{"compound": "Ti3Se4", "space_group": "P63/m", "method": "GGA-PBEsol", "density of states within about 0.4 eV of the Fermi level [states/eV per atom]": 0.627}
{"compound": "Ti2GaAs3", "space_group": "P-6m2", "system": "neutral Ti antisite on the Ga site (Ti_Ga), cell size N_atoms = 24", "method": "GGA-PBE", "density of states within about 0.4 eV of the Fermi level [states/eV per atom]": 0.706}
{"compound": "CuO", "system": "(101) film, about 8 Å thick", "method": "HSE06 hybrid DFT", "remark": "doubtful: this k-mesh is coarse for a metal", "work function [eV]": 5.7}
{"compound": "Y2ScAlO6", "space_group": "R3", "method": "MACE-MPA-0 (machine-learned potential)", "shear modulus (Hill average) [GPa]": 72.31, "Young's modulus (Hill average) [GPa]": 189.0, "highest zone-centre vibration of the computed cell [cm⁻¹]": 620.6, "energy of mixing from YAlO3 and YScO3 in the R-3 structure [meV/atom]": 14.83, "Poisson's ratio (Hill average)": 0.307, "longitudinal speed of sound in a polycrystal [km/s]": 7.492}
{"compound": "ordered Ga0.5Al0.5As", "space_group": "Cm", "system": "neutral As vacancy defect (v_As) (site 1 of 4), in-plane biaxial strain of -0.8%, (100) orientation (parent hexagonal {0001}), 32-atom simulation cell", "method": "GGA-PBEsol", "remark": "doubtful", "net spin moment of the cell [μB]": 0.104, "largest spin moment on one atom [μB]": 0.009}
{"compound": "NbWS2Se2", "space_group": "P3m1", "system": "Sb substituting for Se (next to 3 Nb), 1 in 8", "method": "r2SCAN+D3(BJ)", "density of states within about 0.4 eV of the Fermi level [states/eV per atom]": 0.306}
{"compound": "Cu2GaInO4", "space_group": "P-3m1", "system": "neutral Ga antisite on the Cu site (Ga_Cu), cell size N_atoms = 32", "method": "HSE03", "calculated widest gap near the Fermi level [eV]": 0.795, "calculated gap between filled and empty levels [eV]": 0.795}
{"compound": "C54 TiSi2(100)", "space_group": "Fddd", "system": "7.2 Å slab", "measured": "TiSi2 (Fddd): work function 3.95 eV", "method": "r2SCAN meta-GGA", "work function [eV]": 3.9}
{"compound": "Sn2SeO3", "space_group": "R-3m", "method": "DFT-LDA", "hole mass (harmonic mean over directions) [m_e]": 1.979}
{"compound": "rutile MgF2", "space_group": "P4_2/mnm", "measured": "formation enthalpy -3.884 eV/atom (298 K, experimental value from the JANAF tables)", "method": "DFT-LDA", "remark": "doubtful: it includes the strain energy of another functional's geometry", "formation energy [eV per atom]": -3.8}
{"compound": "TaWN2", "space_group": "P-6m2", "system": "(11-20) surface, 8.7 Å film", "method": "GGA-PBE", "surface energy [J/m²]": 2.0}
{"compound": "orthorhombic tridymite (SiO2)", "space_group": "C222_1", "measured": "volume 15.08 Å³/atom (diffraction)", "method": "GGA-PBE", "volume [Å³ per atom]": 16}
{"compound": "YNiC2(010)", "space_group": "Amm2", "system": "9.0 Å slab", "method": "MACE-MPA-0 (machine-learned potential)", "surface energy [J/m²]": 2.1}
{"compound": "YInAl4N6", "space_group": "Cm", "method": "TPSS", "electron effective mass [electron masses]": 0.28}
{"compound": "Ga2Al3As2SbP2", "space_group": "Cm", "method": "DFT-LDA", "volume [Å³ per atom]": 22}
{"compound": "WMo3Se2Te6", "space_group": "P3m1", "system": "Sb substituting for W, 1 in 4", "method": "rVV10", "remark": "doubtful", "substitution energy [eV]": 2.9}